r2SCAN+rVV10 run on hexagonal Ba4Nd4Zn3PtO15 [P63mc] finished: energy of formation = -2.76 eV/atom
r2SCAN run on orthorhombic Pr-Rh-Cu compound Pr2Rh2Cu [Cmce], (010)-oriented surface finished: work function = 2.75 eV
HSE06 run on orthorhombic ordered Ba0.5Ca0.5TiO3 [Amm2] finished: electronic permittivity = 4.80, lowest optical vibration at Γ = 31 cm⁻¹, highest vibration at Γ, with the longitudinal shift = 849 cm⁻¹
Boltzmann equation in r2SCAN+rVV10 run on rhombohedral potassium zinc arsenide (K4ZnAs2) [R-3m] finished: share of the lattice thermal conductivity that is tunnelling between modes at 300 K by the Boltzmann equation in r2SCAN = 9.28 %, ratio of the best direction's lattice thermal conductivity to the worst's at 300 K by the Boltzmann equation in r2SCAN = 1.24, lattice thermal conductivity in its worst direction at 300 K by the Boltzmann equation in r2SCAN = 1.15 W/(m K), mean width of the phonons, as a share of their frequency, at 300 K by the Boltzmann equation in r2SCAN = 3.48 %, mean lattice thermal conductivity in r2SCAN with dispersion forces at 300 K = 1.34 W/(m K)
Ziman's formula (on r2SCAN's electron-phonon coupling, with PBEsol's spin-orbit correction) run on Lu2C [R-3m] finished: rise of the phonon-limited resistivity with temperature at 300 K in r2SCAN, with any correction for spin-orbit coupling = 0.384 % per K
r2SCAN, from the optical spectrum run on rhombohedral GeAs3Se6 [R3] finished: plasma energy of the free electrons = 1.51 eV
linear response in PBEsol run on orthorhombic calcium indium nitride (Ca2InN) [Cmcm] finished: electron-phonon coupling λ = 0.66
HSE06 with spin-orbit coupling where it matters, averaged at 300 K, over all directions run on orthorhombic copper cadmium aluminum sulfide (CuCdAlS3) [C222], carriers: holes finished: mean hole mass in HSE06 = 1.86 mₑ
r2SCAN+rVV10 run on KZnSb [P63/mmc] finished: volume = 30.4 Å³/atom; vs lab value: volume = 31.24 Å³/atom (diffraction)
G0W0 with spin-orbit coupling run on trigonal zirconium tin oxide (Zr2SnO6) [P-31m] finished: computed band gap = 4.36 eV
r2SCAN run on Al2Si2O7 [C2/c], temperature: 300, grain: 1000 finished: lattice thermal conductivity along c at 300 K by the Boltzmann equation in r2SCAN = 22.84 W/(m K)
r2SCAN run on tetragonal cesium strontium phosphide (CsSrP) [P4/nmm] finished: net moment = 0.00 μB/atom
TASK run on AlNb3O9 [Pmc21] finished: computed excess of the least direct gap over the band gap in TASK = 0.00 eV
HSE06 run on tetragonal ordered MgTe0.2Se0.8 [I-4m2] finished: computed band gap = 2.80 eV
r2SCAN run on orthorhombic thulium tantalum boride (TmTaB4) [Pbam], (211)-oriented surface finished: surface energy = 2.34 J/m2
r2SCAN run on orthorhombic YMnO3 [Pnma] finished: bulk modulus = 172 GPa